TlFeSe2 [C2/m] by HSE (remark: not the ground state; doubtful: it relaxed to a cell whose proportions differ from the given one's by over 8%) → mean atomic volume 26 Å³/atom [experiment: volume 25.75 Å³/atom (diffraction)]
FeCo2Ni9 [P4/mmm] by optPBE-vdW → N(E) within ~0.4 eV of EF 1.302 states/eV per atom, spin polarization near the Fermi level -71.27 %, max. atomic spin moment ms 2.810 μ_B